Experiment gives RbAg2SbS4 (P3221) a = 6.63, c = 16.7 Å (crystal structure determination). r2SCAN+D4 gives RbAg2SbS4 [P3_221] a lattice constant a of 6.632 Å and a lattice constant c of 16.660 Å.
When CaAl4O7 (C2/c) is measured, the volume is 12.42 Å³/atom (295 K, diffraction). r2SCAN gives CaAl4O7 [C2/c] a volume of 12.4 Å³ per atom.
PBE0 predicts that catangasite (CTGS) has an electronic permittivity of 3.12.
Experimentally, SiC (F-43m) has a C44 of 256 GPa (zinc blende (3C, beta), quoted earlier experiment). B3LYP predicts that 3C-silicon carbide has an elastic constant C33 of 411 GPa, an elastic constant C44 of 257 GPa and an elastic constant C66 of 257 GPa.
Measurements on TiPd3 (P63/mmc) find a = 5.48, c = 8.96 Å (D0_24). PBE+D3 gives D024 TiPd3 [P6_3/mmc] a lattice constant a of 5.478 Å and a lattice constant c of 8.944 Å.
revTPSS predicts that CsOs2O6 [Fd-3m] has a formation energy of -1.14 eV per atom.
Measurements on CaF2 (Fm-3m) find a shear modulus of 42.74 GPa (fluorite, 298 K, Hill average of single-crystal constants, pulse ultrasonic), a Young's modulus of 99 GPa (polycrystal), a Poisson's ratio of 0.284 (fluorite, 298 K, Hill average of single-crystal constants, pulse ultrasonic), a C11 of 164 GPa (single crystal, 300 K) and a C12 of 44.8 GPa (single crystal). OFR2 gives CaF2 [Fm-3m] an isotropic shear modulus of 44.1 GPa, an isotropic Young's modulus of 114 GPa, an isotropic Poisson's ratio of 0.292, an elastic constant C11 of 172 GPa, an elastic constant C12 of 50.8 GPa and an elastic constant C13 of 50.8 GPa.
In experiments on CuTe (Pmmn), the formation enthalpy is -23.19 kJ/mol (powder, 298 K, high-speed emf). LAK predicts that vulcanite copper monotelluride has a formation energy of -0.08 eV per atom.
r2SCAN+D3 gives CsInCl3 [I4/m] a volume of 31.6 Å³ per atom.
Measurements on ErPt2 (Fd-3m) find a volume of 18.11 Å³/atom (diffraction). RPBE predicts that ErPt2 [Fd-3m] has a volume of 19.1 Å³ per atom.
In the lab, MnI2 (P-3m1) shows a = 4.14 Å (CdI2 type). HSE06+D3 predicts that CdI2-type manganese(II) iodide (remark: D3 may have made this false) has a lattice constant a of 4.071 Å and a lattice constant c of 6.632 Å.
Experimentally, AlTi4N3 (P63/mmc) has a bulk modulus of 216 GPa (powder, synchrotron X-ray diffraction in a diamond anvil cell to 55 GPa). PBE0 predicts that 413 MAX phase AlTi4N3 has a bulk modulus of 226 GPa.
GLLB-SC predicts that SnP2S6 [R3] (on the r2SCAN+rVV10 structure) has a calculated least direct gap of 2.65 eV.
BLYP gives MnGeO3 [Pbca] a calculated least direct gap of 0.46 eV.
LC-ωPBE gives TlInP2Se6 [P-1] (r2SCAN+rVV10 optimized structure) a calculated least direct gap of 6.77 eV.
PBE predicts that Ca3Cr2Si3O12 [Ia-3d] has a spin moment of Cr of 2.40 μB.
In experiments on Co2FeGa (Fm-3m), the formation enthalpy is -103.2 kJ/mol (powder, 298 K, high-temperature direct synthesis calorimetry). BLYP gives Co2FeGa [Fm-3m] a formation energy of -0.14 eV per atom.
Experiment gives VO (Fm-3m) a formation enthalpy of -431.8 kJ/mol (face-centred cubic, 298 K). BEEF-vdW, with its ensemble's spread gives rock-salt vanadium monoxide a formation energy of -1.73 eV per atom.
In the lab, NdPt2 (Fd-3m) shows a volume of 18.98 Å³/atom (diffraction). PBEsol gives NdPt2 [Fd-3m] a volume of 19.0 Å³ per atom.
Experiment gives CaSnSiO5 (C2/c) a volume of 12.17 Å³/atom (diffraction). SCAN gives malayaite (CaSnSiO5) a volume of 12.2 Å³ per atom.
rVV10 gives thallium arsenic selenide [R3m] a bulk modulus of 24 GPa.
In experiments on PtS2 (P-3m1), the highest zone-centre phonon is 343 cm⁻¹ (film, Raman). vdW-DF2 gives 1T-platinum disulfide (remark: without LO-TO splitting) a highest zone-center phonon of 302 cm⁻¹.
Measurements on Ti2O3 (R-3c) find a formation enthalpy of -1520.9 kJ/mol, or -3.1526 eV/atom (β, 298 K). BEEF-vdW, with its ensemble's spread gives tistarite (titanium(III) oxide) a formation energy of -2.88 eV per atom.
BLYP gives hauerite (manganese disulfide) [Pa-3] an isotropic shear modulus of 31.4 GPa, an isotropic Young's modulus of 77.6 GPa, an isotropic Poisson's ratio of 0.234, an elastic constant C11 of 86.2 GPa, an elastic constant C12 of 29.7 GPa and an elastic constant C13 of 29.7 GPa.